Simulation summary

formula; symmetry; case; theory; remark; theoretical Eg [eV]; measured
half-Heusler yttrium platinum antimonide (110); -; 6.9-Å-thick slab; LAK; -; 0.00; bulk YPtSb (F-43m): band gap = 0.16 eV (high-temperature resistivity)
monoclinic CrTiS4; P2/m; two-dimensional (2D) nanosheet, 2L; rev-vdW-DF2; -; 0.00; -
KNO3; R3m; (11-20) surface, 11.0 Å film; PBE+D3; -; 3.05; -
Sn4S5Se3; -; sheet; HSE; -; 1.74; -
tetragonal thorium diantimonide (ThSb2); P4/nmm; (100) facet, 10.9-Å-thick slab; GGA-PBEsol; -; 0.00; -
orthorhombic FePCl (100); Pmn2_1; 6.6-Å-thick slab; GGA-PBE; doubtful; 0.00; -
monoclinic Bi4AuSn4Cu; C2; -; r²SCAN; -; 0.00; -
TaAsP; C2/m; (100) surface, 12.1 Å film; r²SCAN; -; 0.00; -
tetragonal TiCu4S4 (001); I-42m; 5.2-Å-thick slab; GGA-PBEsol; -; 0.68; -
magnesium oxide (MgO); -; (110)-oriented slab, around 8 Å in thickness; HSE06@PBE; -; 4.49; -
orthorhombic VTaO5 (100); Pmn2_1; 7.5-Å-thick slab; HSEsol; -; 3.42; -
tetragonal Al2AsPO8; I-4; -; r²SCAN; -; 5.18; -
trigonal BiSnCuAu (11-20); P3m1; 6.5-Å-thick slab; GGA-PBEsol; -; 0.00; -
rhombohedral GaSc3O6; R3; -; r²SCAN; -; 4.92; -
monoclinic AlSc4N5; C2/m; -; GGA-PBE; -; 0.27; -
Pd3Ni; C2/c; (001) surface, 8.8 Å film; vdW-DF-cx; -; 0.00; -
monoclinic W4Ti (100); C2/m; 12.9-Å-thick slab; GGA-PBE; -; 0.00; -
trigonal Zn2Cd2S3Te (11-20); P3m1; 4.0-Å-thick slab; GGA-PBEsol; -; 2.63; -
rhombohedral Sn2ZnCdO6; R3; -; PBE0@PBE; -; 3.38; -
monoclinic CoGe; C2/m; -; GGA-PBEsol; -; 0.00; CoGe (P213): band gap = 0 eV (metallic, no gap)
tetragonal HgK2O2 (100); I4/mmm; 7.8-Å-thick slab; HSE06@PBE; -; 2.75; -
K4IBr2Cl; I4/mmm; -; GGA-PBEsol; -; 3.82; -
tetragonal Sc4YN5; I4/m; -; GGA-PBE; -; 0.00; -
rhombohedral AlInMgO4 (11-20); R3m; 8.3-Å-thick slab; PBE0; -; 3.99; -
perovskite calcium manganite (100); Pnma; 10.7-Å-thick slab; r²SCAN; not the ground state; 0.60; bulk CaMnO3 (Pnma): optical gap = 1.55 eV (at room temperature, from the onset of optical conductivity)
LiSc2Ga2; P4/mbm; (100) surface, 13.7 Å film; DFT-LDA; -; 0.00; -
GaPSe4; I-4; -; SCAN; -; 1.83; -
lonsdaleite (carbon); -; (0001) facet, film thickness: 8.3 Å, termination: H; HSE06@PBE; -; 3.23; bulk C (diamond, Fd-3m): band gap = 5.47 eV
AlN; Fm-3m; -; RPBE; -; 4.38; AlN (wurtzite, P63mc): band gap = 6.2 eV (300 K, direct)
ilmenite sodium antimonate (11-20); -; 10.7-Å-thick slab; HSE; -; 3.82; bulk NaSbO3 (ilmenite, R-3): band gap = 3.6 eV
monoclinic In6Se5S; Cm; -; PBE+D3(BJ); -; 0.35; -
MgCd5O6; Cm; -; HSE; -; 1.47; -